Computed values

With r2SCAN meta-GGA, we obtain for PbZn3SSe3 (Pmm2) (+1.5% uniaxial strain along [010]) a computed E_g (direct) of 1.779 eV.
With DFT (PBEsol), we obtain for tetragonal Al3B2Sb5 (I-4m2) (biaxially strained by -4.5% in the (001) plane, cell otherwise fixed) (remark: doubtful: the gap is so narrow that the bands may be crossed or inverted) a computed E_g (direct) of 0.059 eV.
With DD-RSH-CAM, we obtain for Sr3Sc2O6 (I4/mmm) a computed E_g (direct) of 5.391 eV.
Experiment gives unstrained CuBS2 (I-42d) a band gap of 3.61 eV (powder, UV-Vis diffuse reflectance). With v2-sregTM, we obtain for chalcopyrite CuBS2 ([110], [001] shear strain component = +2.25%) a computed E_g (direct) of 1.750 eV.
With DFT-LDA, we obtain for trigonal TlPtAsO6 (P312) (remark: doubtful: the gap is so narrow that the bands may be crossed or inverted) a computed E_g (direct) of 0.457 eV.
With DFT (PBEsol), we obtain for orthorhombic ScZrNO2 (I212121) a computed E_g (direct) of 2.437 eV.
With HSE06 hybrid DFT, we obtain for Fr4NaAg3S4 (C2/m) (at 4 GPa) a computed E_g (direct) of 3.099 eV.
In experiments on HgS (P3221), the band gap is 2.0 eV (α (cinnabar, hexagonal)). Calculations on alpha-mercury(II) sulfide with HSE06+D3 (remark: doubtful: two programs disagree under rev-vdW-DF2) yield a computed E_g (direct) of 2.611 eV.
Calculations on orthorhombic potassium metaaluminate ((001) plane strained biaxially by -1.6%) with DD-r2SCANH yield a computed E_g (direct) of 8.335 eV.
Calculations on YAuSnS3 (Cmcm) with r2SCAN meta-GGA yield a computed E_g (direct) of 1.168 eV.
Experiment gives Kr (solid, Fm-3m) a band gap of 11.6 eV (single crystal). With DFT-LDA, we obtain for cubic krypton (Fm-3m) a computed E_g (direct) of 6.845 eV.
With SOGGA, we obtain for monoclinic Cu2HfSe3 (C2/m) a computed E_g (direct) of 0.642 eV.